Computed values

AlGa₂InO₆ [#2] by HSE06 => calculated VBM–CBM gap 4.17 eV
AgBaScTe₃ [#63] by HSE06 => calculated VBM–CBM gap 1.09 eV
BHO₄Zn₂ [#4] by r²SCAN+rVV10 => calculated VBM–CBM gap 3.56 eV; vs experiment: band gap = 5.33 eV (powder, 295 K, diffuse reflectance)
β-NaFeO2-type magnesium silicon nitride by HSE06 => calculated VBM–CBM gap 5.57 eV; vs experiment: band gap = 5.6 eV (X-ray emission and absorption)